Simulation summary

When Ti4Nb3Pt2 (P-3m1, #164) is calculated with r2SCAN+SOC, the enthalpy of formation is -0.54 eV atom⁻¹.

When Tl substituting for In (site 2 of 2) in CsYIn2Cl6 (R3, #146) (substituted fraction x = 1/6) is calculated with GGA-PBEsol, the computed widest gap in the density of states around E_F is 3.341 eV and the computed E_LUMO − E_HOMO is 3.341 eV.

We ran GGA-PBEsol on the BaZn2Bi2(100) surface (I4/mmm, #139) (10.0 Å thick film) and found that its work function Φ is 3.72 eV.

When Ni substituting for Ag in α′-Ag3In (Pm-3m, #221) (with 16.7% nickel) is calculated with r2SCAN+SOC, the DOS near E_F (about ±0.4 eV) is 0.375 states/eV per atom.

When Hf substituting for vanadium (site 1 of 4) in ZrTi3V8 (P3m1, #156) (substituted fraction x = 1/24) is calculated with r²SCAN, the DOS near E_F (about ±0.4 eV) is 1.730 states/eV per atom.

We ran r²SCAN on the Y3RuGa3Ge2(10-10) surface (P-62m, #189) (6.0 Å thick film) and found that its DOS near E_F (about ±0.2 eV) is 0.592 states/eV per atom.

When a (100)-oriented slab of SrMnSi (roughly 10 angstroms thick, using the ordered phase's crystallographic axes, outermost strontium atoms replaced by lanthanum) is calculated with r²SCAN (remark: doubtful), the work function Φ is 3.02 eV.

When the (10-10) surface of LaNiAl4Ge2 (R-3m) (3.6 Å film) is calculated with HSE (remark: doubtful: it includes the strain energy of another functional's geometry), the surface formation energy is 1.43 J m-2.

We ran PET-OMat-S (machine-learned potential) on a neutral Mo vacancy (site 2 of 2) in W5Mo3 (P4/mmm) (32-atom cell, Mo-rich) and found that its E_f is 3.49 eV.

When Cl substituting for Se (site 4 of 5) in Sn4Ge4S3Se5 (Pm) (1 in 10) is calculated with r2SCAN+rVV10, the ΔE_sub is 0.09 eV.

We ran HSE on the Y3CBi(10-10) surface (P63/mmc, #194) (17.5 Å thick film) (remark: doubtful: it includes the strain energy of another functional's geometry) and found that its surface formation energy is 0.49 J m-2.

When S substituting for Te in Sc4As3Te (Cmmm, #65) (substituted fraction x = 1/4) is calculated with rev-vdW-DF2, the DOS near E_F (about ±0.4 eV) is 0.301 states/eV per atom.

We ran r²SCAN on a neutral vacancy on the O sublattice (site 6 of 8) in Ti3SiO8 (Cm, #8) (36-atom host supercell) and found that its computed widest gap in the density of states around E_F is 2.963 eV and its computed E_LUMO − E_HOMO is 0.048 eV.

We ran r²SCAN on Ga substituting for Al in CoNiCuAl (F-43m, #216) (substituted fraction x = 1/8) and found that its ΔE_sub is 0.47 eV.

We ran r²SCAN on a neutral vacancy on the Y sublattice (next to 2 Ni and 5 Pt) in Y3Pt2Ni (P21/m, #11) (24-atom supercell, elemental reference states) and found that its E_f is 3.77 eV.

We ran HSE on In4GaAs3Sb2 (Cm, #8) (remark: doubtful: it includes the strain energy of another functional's geometry) and found that its enthalpy of formation is -0.29 eV atom⁻¹.

We ran MACE-MPA-0 (machine-learned potential) on Mg6Ni2Ag (C2/m, #12) and found that its V/N is 17.7 Å3/atom.

When In2Al2As3Sb (P3m1, #156) is calculated with r²SCAN, the a is 4.244 Å and the length of lattice vector c is 13.97 Å.

We ran GGA-PBEsol on the La3IrPt(110) surface (C2/m, #12) (8.2 Å thick film) and found that its DOS near E_F (about ±0.2 eV) is 0.918 states/eV per atom.

When SrRhNiSb2 (P4/nmm) is calculated with MACE-MPA-0 (machine-learned potential), the enthalpy of formation is -0.65 eV atom⁻¹.

We ran r²SCAN on V2O3 (C2/m) and found that its V/N is 9.5 Å3/atom. As measured, V2O3 (R-3c) has a volume of 9.86 Å³/atom (diffraction).

When W9Mo2Si16 (P1) (close pair) is calculated with r²SCAN (remark: doubtful), the energy change ΔE on forming the pair from isolated defects is -1.833 eV.

When the BaPd2Al5(010) surface (Immm, #71) (18.3 Å thick film) is calculated with HSE, the work function Φ is 3.37 eV.

We ran r²SCAN on the (110) surface of Ta3Nb5 (P4/mmm) (4.6 Å film) and found that its mean nearest-neighbour (NN) spacing is 2.689 Å, its slab thickness between the outermost nuclei is 2.376 Å and its shortest nearest-neighbor distance is 2.688 Å.

When PtAg2Cu4 (R3m) is calculated with HSE, the DOS near E_F (about ±0.2 eV) is 0.254 states/eV per atom.

When Cd substituting for Cu (site 1 of 2) in Ti2IrNiCu2Al2 (P-4m2) (1 in 8) is calculated with GGA-PBEsol, the DOS near E_F (about ±0.4 eV) is 0.550 states/eV per atom.

We ran N12 on a neutral Te vacancy (site 2 of 2) in HgZnTe2 (C222) (24-atom cell, from the pure elements) (remark: doubtful: it includes the strain energy of another functional's geometry) and found that its E_f is 1.80 eV.

We ran vdW-DF-cx on a neutral S-on-Sn antisite in PbSnS2 (P-1) (32-atom cell, from the pure elements) (remark: doubtful: it includes the strain energy of another functional's geometry) and found that its E_f is 2.23 eV.

We ran r²SCAN on the Ca2Cu4SiGe(10-10) surface (P-3m1, #164) (7.1 Å thick film) and found that its surface formation energy is 1.35 J m-2.

We ran HSE on the V11Cr(010) surface (Cmmm, #65) (18.8 Å thick film) (remark: doubtful: it includes the strain energy of another functional's geometry) and found that its surface formation energy is 2.68 J m-2.

We ran vdW-DF3-opt2 on the (110) surface of Ta3Mo (Fm-3m) (6.9 Å film) and found that its work function Φ is 4.92 eV.

We ran r²SCAN on the (11-20) surface of AlBNP (P3m1) (9.5 Å film) and found that its surface formation energy is 1.40 J m-2.